First-principles data

ordered Si0.5Sn0.5 in Pnnm by DFT (PBEsol) -> θD from the mean sound velocity 318.7 K
LiHfPtGa in F-43m by r²SCAN+rVV10 -> atomic volume 15 Å³ per atom
SrRu2GeAs in I4mm by PET-OMat-S (machine-learned potential) -> atomic volume 20 Å³ per atom
B1 zinc oxide by PET-OMAD-S (machine-learned potential) -> polycrystalline longitudinal elastic wave velocity vl 6.195 km s⁻¹, vt (polycrystal) 3.202 km s⁻¹, θD from the mean sound velocity 500.2 K; vs observed: ZnO (P63mc): longitudinal speed of sound = 6350 m/s, transverse speed of sound = 2945 m/s, or 2.945 km/s (single crystal, thickness shear mode), Debye temperature = 415 K
B2 CoGa in Pm-3m, at 9 GPa by PET-OMAD-S (machine-learned potential) -> bulk modulus B0 225 GPa
NbIr3 in Pm-3m, +1% uniaxial strain along [111] by PET-OMAD-S (machine-learned potential) -> softest optical mode frequency at q = 0 (negative if unstable) 133.9 cm⁻¹
delafossite ScCuO2 in R-3m, ε_[1-100] = -2.4%, uniaxial by r2SCAN meta-GGA -> atomic volume 13 Å³ per atom; vs observed: unstrained ScCuO2 (R-3m): volume = 12.75 Å³/atom (diffraction)
MgY2ScAs in P4/mmm by DFT (PBEsol) -> bulk modulus B0 57 GPa
CrMn2Ni in P4/mmm, ε_[100] = -0.75%, uniaxial by DFT-LDA (remark: doubtful) -> computed Eg 0.0 eV
Cu2ZnPbSe4 in I-4, at a pressure of 4 GPa by r2SCAN meta-GGA (remark: without LO-TO splitting) -> highest Γ-point phonon frequency 227 cm⁻¹
Ti2RuPtGa2 in P-6m2 by DFT-LDA -> density of electronic states g(E) within roughly 0.2 eV on either side of the Fermi level 0.554 states/eV per atom
ordered In0.25Ga0.25Al0.5Sb0.75As0.25 in Cm by PET-OMat-S (machine-learned potential) -> formation energy from the elements -0.2 eV/atom